With DFT-PBEsol, we obtain for CsKOsO4 in I-4 (remark: without LO-TO splitting) a highest optical phonon frequency at Γ of 879 1/cm. With MS1, we obtain for Y3PdNiCuSi3 in P-6 (+2.4% biaxial strain in the (0001) plane) a theoretical E_g of 0.00 eV. With HISS, we obtain for CH7P7O4 in Pc an electron effective mass of 2.46 m0. Calculations on Al5PBi2Sb2 in I-4m2 with MACE-MPA-0 (machine-learned potential) yield an atomic volume of 29.0 Å^3/atom. With GLLB-SC, we obtain for Zn2HgS2Te in I-4m2 an electron effective mass of 0.10 m0. Calculations on ordered Ta0.3Nb0.7 in C2/m with DFT (r2SCAN) yield a N(E) within ~0.2 eV of E_F of 1.361 states/eV per atom. Calculations on Pb3HgZn3S7 in R3m with OFR2 (remark: doubtful: it includes the strain energy of another functional's geometry) yield a formation energy from the elements of -0.52 eV atom⁻¹. With rev-vdW-DF2, we obtain for manganic chloride (MnCl3) in R-3 an atomic volume of 22.4 Å^3/atom. Calculations on VPtS4 in Cm (spins parallel) with LDA (VWN) yield a largest single-site spin moment (m_max) of 0.740 μ_B. Calculations on stannic sulfide (SnS2) in Fd-3m with hybrid DFT (HSE06) yield a theoretical E_g (direct) of 2.295 eV and a directionally averaged hole effective mass (harmonic mean) of 0.833 m0. Experiment gives SnS2 (CdI2 type (C6), P-3m1) a smallest direct gap of 2.88 eV (direct transition, optical absorption). Calculations on ordered Ba0.25Ca0.75O in Pm-3m with DD-r2SCANH yield a theoretical E_g of 4.90 eV. With DFT-PBEsol, we obtain for InMnGe in P4/nmm a density ρ of 7.963 g/cm3, a mean distance to the closest neighbouring atom of 2.581 Å, a unit cell dimension a of 4.047 Å, a unit-cell edge length c of 6.170 Å and a mean distance between the indium site and the 9 closest atoms of 2.842 Å. With hybrid DFT (HSE06), we obtain for hanawaltite (Hg7O3Cl2) (-1% biaxial strain in the (001) plane) an atomic volume of 23.6 Å^3/atom. Experimentally, unstrained Hg7O3Cl2 (Pbcm) has a volume of 22.02 Å³/atom (diffraction). With r2SCAN+D3(BJ), we obtain for C4H5N2O3P in P21/c (at 1 GPa) (remark: doubtful) a directionally averaged hole effective mass (harmonic mean) of 2.152 m0. Calculations on In2Ga2ZnCuO8 in Pm (+2% uniaxial strain along [010]) with MS0 yield a largest single-site spin moment (m_max) of 0.725 μ_B. With DFT-PBEsol, we obtain for RuNiAl in P3m1 an atomic volume of 12.9 Å^3/atom. With HSEsol, we obtain for α-ditantalum carbide a N(E) within ~0.2 eV of E_F of 0.192 states/eV per atom. Calculations on RuCuAl4 in C2/m with DFT-PBEsol yield a N(E) within ~0.2 eV of E_F of 0.222 states/eV per atom. Calculations on 3R-niobium(IV) sulfide in R3m with TASK (remark: doubtful: the average over energy may be far from the value at the Fermi level itself, and can even change the other way) yield a N(E) within ~0.2 eV of E_F of 0.895 states/eV per atom. Calculations on MgZr6Al in Amm2 with DFT (r2SCAN) yield a N(E) within ~0.4 eV of E_F of 0.865 states/eV per atom and an E − E(P4/mmm ordering) of -1.617 meV atom⁻¹. With GW (G₀W₀@r2SCAN), we obtain for Cu2CaSiS3Se in Cm a theoretical E_g of 2.38 eV. Calculations on Co2Cu2Ni3 in Cm with hybrid DFT (HSE06) (remark: doubtful: the cell isn't fully relaxed) yield a theoretical E_g of 0.00 eV. With hybrid DFT (HSE06), we obtain for Zr4SnC2Sb in P-6m2 (at 3 GPa) a N(E) within ~0.2 eV of E_F of 0.326 states/eV per atom. With hybrid DFT (HSE06), we obtain for Lu2SnO in P4/nmm (remark: doubtful: it includes the strain energy of another functional's geometry) a formation energy from the elements of -1.92 eV atom⁻¹. Calculations on Cs2TlCl5 in I4mm (-0.75% uniaxial strain along [110]) with hybrid DFT (HSE06) yield a theoretical E_g (direct) of 3.689 eV, a directionally averaged hole effective mass (harmonic mean) of 2.799 m0, a total energy per atom referenced to zero strain of 0.061 meV atom⁻¹ and a tension-positive uniaxial stress of -0.059 GPa. Calculations on IrRu4Ag in P3m1 (on the lattice of IrCo4Ag) with hybrid DFT (HSE06) yield a theoretical E_g of 0.00 eV. Calculations on CePtGa2 in Cmcm with DFT (r2SCAN) (remark: doubtful: it includes the strain energy of another functional's geometry) yield a formation energy from the elements of -0.92 eV atom⁻¹. With WC, we obtain for SnZn4S3Se2 in Imm2 a theoretical E_g of 0.85 eV. With sX-LDA, we obtain for ZnTeSe2 in C2/m a theoretical E_g of 0.00 eV. Calculations on Zr2VS4Te2 in Cm (+4.5% shear strain between [010] and [001]) with PBEsol+DMFT yield a long-time d-shell moment in the paramagnet (maximum over sites) of 1.412 μ_B, a largest instantaneous d-shell magnetic moment of 2.140 μ_B and a mass enhancement m*/m of 2.201. With DFT (r2SCAN), we obtain for SnPb3S2SeTe in I4mm (remark: doubtful: the gap is so narrow that the bands may be crossed or inverted) a theoretical E_g (direct) of 0.105 eV. With PBE0, we obtain for YLu2TaO7 in Cmcm a theoretical E_g of 5.80 eV.